Calculated properties

Formula & Symmetry & Case & Theory & Remark & Calculated bandgap [eV] & observed \\
\hline
demicheleite-(Cl) (BiSCl) & Pnma, no. 62 & - & vdW-DF3-opt2 & - & 1.74 & band gap = 1.89 eV (SbSI type) \\
skutterudite CoP3 & - & r2SCAN-optimized structure & PBEsol+DMFT at 600 K with a fixed double counting, paramagnetic & - & 0.00 & band gap = 0.43 eV (skutterudite, 298 K) \\
half-Heusler SnPdHf & - & - & revPBE+D3 & - & 0.40 & - \\
tetragonal perovskite TiPbO3 & - & - & HSE06 & - & 3.19 & - \\
orthorhombic SiP & - & after r2SCAN+rVV10 structural relaxation & HSE06 & - & 1.87 & band gap = 1.71 eV \\
zinc-blende AlAs & - & - & SCAN & - & 1.75 & band gap = 2.16 eV (approximate) \\
Hg6Cs2S7 & P42nm, no. 102 & after r2SCAN+rVV10 structural relaxation & DD-RSH-CAM with spin-orbit coupling & - & 1.95 & band gap = 1.64 eV (direct) \\
Bi7O5F11 & C2 & - & B3LYP & it relaxed far from the starting structure & 5.62 & band gap = 4.05 eV (UV-vis diffuse reflectance) \\
WTe2 & Pmn21, no. 31 & - & r2SCAN+rVV10, corrected for spin-orbit coupling & - & 0.00 & WTe2 (1T' monolayer, Pmn21): band gap = 0.06 eV (monolayer, film, doped, ARPES) \\
PdK2Se10 & Pbam, no. 55 & - & HSEsol & - & 1.63 & - \\
gamma-Sn3N4 & - & - & PBE0 & - & 2.44 & band gap = 1.55 eV (γ, spinel) \\
chalcopyrite CdSiAs2 & - & r2SCAN-optimized structure & HISS & - & 1.82 & band gap = 1.6 eV \\
calcite-type FeBO3 & - & - & PBE & - & 0.82 & - \\
Ta2Tl4S11 & P-1, no. 2 & after r2SCAN+rVV10 structural relaxation & G0W0 from HSE06 & - & 2.61 & - \\
rock-salt CaSe & - & - & revPBE+D3 & - & 2.03 & band gap = 3.85 eV (NaCl structure, 2 K, indirect, X-Gamma) \\
FeLa4Sb2S10 & Pbcm, no. 57 & - & PBE0 & - & 2.84 & FeLa4Sb2S10 (phase not stated): optical gap = 1.0 eV \\